Within r2SCAN+rVV10, ordered ReCoPdGa0.5Al0.5 (P-4m2) is found to have a formation energy of 0.05 eV/atom.
Within GFN1-xTB (tight binding), Ti2V2C3 (R3m) (at 3 GPa) is found to have a volume of 9.8 Å³/atom.
Within LDA, corundum-type vanadium sesquioxide (-0.5% (11-20) biaxial strain) is found to have a calculated band gap of 0.00 eV. In the lab, unstrained V2O3 (monoclinic, antiferromagnetic insulator, C2/c) shows a band gap of 0.75 eV (single crystal, optical conductivity).
calcium pyrotantalate (Fd-3m) was studied in HSE06, where its mean electron effective mass equals 0.69 m_e.
Within HSE06, IrSc2Lu4O12 (P1) is found to have a largest spin moment on one atom of 1.474 μB.
Within r2SCAN+D3(BJ), AlAsSe (P21/m) is found to have a mean electron effective mass of 0.28 m_e.
Ac4SiGeI4 (P2/m) (+2.4% biaxial strain in the (001) plane) was studied in rev-vdW-DF2, where its lattice constant a equals 8.197 Å, its lattice constant b equals 4.741 Å, its lattice constant c equals 11.09 Å, its density equals 6.028 g/cm³, its mean distance to the nearest neighbour equals 3.298 Å and its shortest distance from Ac to its first shell of neighbours equals 3.213 Å.
La2Ba2O5 (P4/mmm) was studied in HSE06, where its calculated band gap equals 3.29 eV.